How well do first-principles methods describe C5H11Cl3GaN (P-1)?

Volume: calculated: r2SCAN+rVV10 11.53 Å³/atom | lab: 12.06 Å³/atom (123 K, diffraction)